Simulation summary

[OFR2] VRuPdSi3 [Pmm2]: density of states within about 0.2 eV of the Fermi level = 0.472 states/eV per atom
[LDA (VWN)] Ti2CrIr2NiGa2 [P-4m2]: density of states within about 0.2 eV of the Fermi level = 0.575 states/eV per atom, spin polarisation near the Fermi level = -28.58 %, largest spin moment on one atom = 1.193 μB
[PBEsol] Ti4Nb5 [P-3m1]: density of states within about 0.2 eV of the Fermi level = 1.878 states/eV per atom
[PBEsol] Mo2PtCo5 [Amm2]: density of states within about 0.2 eV of the Fermi level = 0.911 states/eV per atom, spin polarisation near the Fermi level = -9.08 %, largest spin moment on one atom = 0.449 μB
[PBEsol] RhPd4Zn5 [P4/mmm], uniaxial [001] strain of +3%, laterally clamped: density of states within about 0.2 eV of the Fermi level = 0.331 states/eV per atom, energy relative to the unstrained cell = 8.222 meV/atom, uniaxial stress, positive in tension = 6.214 GPa
[r²SCAN] Fe3Pt2Pd3 [P-4m2], under biaxial strain of +1.5% in the (001) plane: density of states within about 0.2 eV of the Fermi level = 0.663 states/eV per atom, spin polarisation near the Fermi level = -52.40 %, largest spin moment on one atom = 3.283 μB
[PBEsol] Co4Ni3Ga [I4/mmm], +1% biaxial strain in the (001) plane: density of states within about 0.2 eV of the Fermi level = 1.206 states/eV per atom, spin polarisation near the Fermi level = -66.60 %, largest spin moment on one atom = 1.454 μB, energy relative to the unstrained cell = 1.823 meV/atom, mean in-plane stress, positive in tension = 2.622 GPa
[revTPSS] MnFe [Cmme]: density of states within about 0.2 eV of the Fermi level = 1.300 states/eV per atom, mean Fermi velocity = 2.448 10⁵ m/s, spin polarisation near the Fermi level = 53.08 %, largest spin moment on one atom = 2.212 μB
[rVV10] RhCo6Pt [P-6m2]: density of states within about 0.2 eV of the Fermi level = 0.833 states/eV per atom, spin polarisation near the Fermi level = -40.93 %, largest spin moment on one atom = 1.715 μB
[OFR2] CdSnSSe [Pmm2]: density of states within about 0.2 eV of the Fermi level = 0.218 states/eV per atom
[AM05] Ni5Sn [Cmmm]: density of states within about 0.2 eV of the Fermi level = 1.440 states/eV per atom
[vdW-DF-cx] Co3Ga [Fm-3m]: density of states within about 0.2 eV of the Fermi level = 1.291 states/eV per atom, mean Fermi velocity = 2.099 10⁵ m/s, spin polarisation near the Fermi level = -65.65 %, largest spin moment on one atom = 1.624 μB
[HSE06] MgSc4Ag2Zn [R-3m]: density of states within about 0.2 eV of the Fermi level = 0.625 states/eV per atom, shear modulus (Hill average) = 38.73 GPa, Young's modulus (Hill average) = 98.74 GPa, elastic constant C11 = 137.6 GPa, elastic constant C12 = 48.76 GPa, elastic constant C13 = 33.41 GPa
[LDA] Heusler NbCo2Al, at a pressure of 8 GPa: density of states within about 0.2 eV of the Fermi level = 0.772 states/eV per atom, mean Fermi velocity = 2.283 10⁵ m/s, spin polarisation near the Fermi level = 2.66 %, largest spin moment on one atom = 0.765 μB; vs expt.: NbCo2Al (Fm-3m) at ambient pressure: ordered moment 0.67 μB (for Co)
[MN15-L] Pt3In [I4/mmm], uniaxial [110] strain of +2.4%: density of states within about 0.2 eV of the Fermi level = 0.704 states/eV per atom, mean Fermi velocity = 4.084 10⁵ m/s
[LDA] In3AlP4 [R-3m], uniaxial [0001] strain of +1.5% (remark: doubtful): density of states within about 0.2 eV of the Fermi level = 0.507 states/eV per atom